* α-lithium iron phosphate: r²SCAN+D4 Fe spin moment 3.39 μ_B; vs experiment: ordered moment = 3.93 μB (olivine, single crystal, for Fe, 10 K, single-crystal neutron diffraction)
* jamesonite FePb4Sb6S14: PBEsol Fe spin moment 0.00 μ_B
* monoclinic FeK2Ge3Se8 in P21: r²SCAN+D3 (remark: D3 may have made this false) Fe spin moment 3.31 μ_B
* Fe3Si in Fm-3m: rVV10 Fe spin moment 2.46 μ_B; vs experiment: ordered moment = 2.23 μB (DO3, for Fe, D site, 8 nearest Fe neighbours, neutron diffraction)
* calcite-type iron carbonate: r²SCAN+rVV10 Fe spin moment 3.42 μ_B; vs experiment: ordered moment = 5 μB (calcite type, for Fe, neutron diffraction)
* cubic V2FeO4 in Fd-3m: rev-vdW-DF2 Fe spin moment 3.07 μ_B, V spin moment 1.46 μ_B; vs experiment: ordered moment = 0.85 μB (spinel, for V)
* Fe2VSn in Fm-3m: r2SCAN Fe spin moment 2.22 μ_B
* tetragonal copper iron sulfide in I-42d: optB88-vdW Fe spin moment 2.91 μ_B; vs experiment: ordered moment = 3.8 μB (chalcopyrite, for Fe)